Q: What does MACE-MPA-0 (machine-learned potential) give for Nb<sub>2</sub>MnFe in #123?
A: The K<sub>0</sub> is 208 GPa.

Task: estimate the SevenNet-0 (machine-learned potential) result for MnFe2CoB2 in Cm (+1.6% biaxial strain in the (001) plane, other dimensions held).
Answer: E(ε) − E(0) 5.555 meV per atom and direction-averaged in-plane stress σ<sub>ip</sub> (positive for tension) 6.064 GPa

Q: What does PET-OMat-S+D3(BJ) (machine-learned potential) give for a freestanding sheet of ScSbSe<sub>2</sub>Te (biaxial in-plane strain ε = +1%)?
A: The lowest optical-branch frequency at the BZ center (negative for an imaginary mode) is 50.81 cm-1.

Task: estimate the PBEsol result for gray antimony (Sb) (at 2 gigapascals).
Answer: average volume per atom 28.7 Å³ per atom
Experimentally, Sb (R-3m) at ambient pressure has a volume of 30.21 Å³/atom (299 K, diffraction).

Task: estimate the PBEsol result for Li<sub>2</sub>PdIn in #216.
Answer: total density of states (TDOS) at E<sub>F</sub> 0.384 states/eV per atom and average band velocity magnitude at E<sub>F</sub> 8.674 10⁵ m/s

Task: estimate the r²SCAN result for TiCrCSi in #160 (-1.5% axial strain in the [0001] direction).
Answer: density of states N(E) averaged over approximately E<sub>F</sub> ± 0.2 eV 0.857 states/eV per atom, average band velocity magnitude at E<sub>F</sub> 2.405 10⁵ m/s, E(ε) − E(0) 1.708 meV per atom and uniaxial stress (+ tensile, − compressive) -3.231 GPa

Task: estimate the r²SCAN result for B<sub>3</sub>Ta<sub>3</sub>N<sub>8</sub> in #174.
Answer: m<sub>e</sub>* 1.04 m₀

Q: What does LDA give for TaNb<sub>2</sub>N<sub>3</sub> in #12 (at 7.5 gigapascals)?
A: The density of states N(E) averaged over approximately E<sub>F</sub> ± 0.4 eV is 0.404 states/eV per atom.